First-principles data

crystal  symmetry  case  method  theoretical bandgap energy [eV]  expt.
Ba₂ZrSnO₆  Fm-3m  -  HSE06 hybrid DFT  5.94  BaZr0.5Sn0.5O3 (alloy, Pm-3m): band gap 4.2 eV (UV-vis diffuse reflectance at room temperature)
AgLaCoAl2  P4/mmm  -  DFT-LDA  0.00  -
RbHCl₂  I4/mcm  -  HSE06 hybrid DFT  6.74  -
ordered Ta₀.₅Nb₀.₅V₂  F-43m  at the lattice parameters of ZrNbV₄  HSE06 hybrid DFT  0.00  -
NiAu₃In₂  P-3m1  -  HSE06 hybrid DFT  0.00  -
Na₃H₂F  P-3m1  -  GW (G0W0 from r2SCAN)  6.76  -
GaAl₂P₂Sb  I-4m2  P = 3 GPa  rSCAN  1.19  -
Y₃Si₂  R-3m  -  r2SCAN+rVV10  0.00  -
CsSe  P-6m2  -  PBEsol0  2.41  -
α-CaF₂  -  -  HSE06 hybrid DFT  9.40  band gap 12.0 eV
L21 MnRh₂Al  -  -  r2SCAN+SOC  0.00  -
ordered Cd₀.₇₅Zn₀.₂₅Se₀.₇₅Te₀.₂₅  Cm  -  GLLB-SC  1.08  -
Ca₃BN₃  P4/mmm  -  AM05  0.58  -
Ba₂SeF₂  I4/mmm  -  DFT-LDA  2.91  -
Al₂Zr₂Zn  I4/mmm  -  HSE06 hybrid DFT  0.00  -
ordered In₀.₅Ga₀.₅SbO₄  P-1  -  optB86b-vdW  1.08  -